Calculated properties

* ScNbCN (P-6m2): PET-MAD-S 1.6 (machine-learned potential) mean atomic volume 11.3 Å^3/atom
* CdB₂O₄ (I4/m, No. 87), lattice parameters set to MgB₂O₄ values: GGA-PBEsol electron effective mass m* 0.54 m0
* Pd2Al3 (P63/mmc), at 6 GPa: GGA-PBEsol DOS near EF (about ±0.2 eV) 0.384 states/eV per atom
* Fe₂C (I4/mcm, No. 140), P = 4 GPa: GGA-PBEsol computed band gap 0.00 eV
* La₃Si₂ (P4/mbm, No. 127): HSE06 mean atomic volume 28.2 Å^3/atom
* Ag2CdSnSe2Te2 (C2): r2SCANh computed lowest direct bandgap 0.693 eV
* Sr₈SnPbO₁₂ (R3̄, No. 148): HSE06 computed lowest direct bandgap 3.921 eV, median optical excitation energy 9.942 eV
* α-NaHg: GGA-PBEsol mean atomic volume 24.6 Å^3/atom [measured: volume 25.26 Å³/atom (diffraction)]
* ZnTe (R3m, No. 160): r²SCAN Debye temperature from elastic wave velocities 229.0 K [measured: ZnTe (F-43m): Debye temperature 223 K]
* NaLiZnTe₂ (P3m1, No. 156), -1.5% (0001) biaxial strain: r²SCAN mean atomic volume 25.6 Å^3/atom
* Cd₂Zn₂Se₃Te (C2, No. 5): PET-MAD-S 1.6 (machine-learned potential) (remark: without LO-TO splitting) highest Γ-point phonon frequency 208 cm^-1
* ZnMn₂TiO₆ (R3, No. 146): r2SCANh largest atomic spin magnetic moment 4.478 μB